Simulation summary

SrCuAs in P63/mmc by r²SCAN+rVV10 -> calculated minimum direct band gap 0.65 eV
AuOCl in P21/c by derived from perturbation theory for the dielectric response (r²SCAN) -> difference between the two highest principal refractive indices 0.190
Ba3ReN4F in I4/mcm by hybrid DFT (HSE06) -> calculated band gap 2.78 eV
Th2Tc3Ga in Cmcm by DFT (PBEsol) -> logarithmically averaged phonon energy ħω_log 11.8 meV, clean-limit London penetration depth 87 nm, superconducting coherence length in the clean limit 29 nm, Fermi-surface variation of the superconducting energy gap Δ 37 %, λ_ep⟨(ħω)²⟩ 184 meV²
YSn3Sb4 in Pm-3m by DFT (PBEsol) -> magnetic moment per atom 0.00 μB per atom
Cu2HgTeI2 in Cmc21 by hybrid DFT (HSE06) -> calculated band gap 2.01 eV
rhombohedral BN by hybrid DFT (HSE06) -> calculated minimum direct band gap 6.11 eV; vs measured: BN (hexagonal (layered), P63/mmc): smallest direct gap 6.42 eV (film, 300 K, photocurrent excitation spectroscopy)
CrIrPtBe in P4mm by DFT (PBEsol) -> magnetic moment per atom 0.00 μB per atom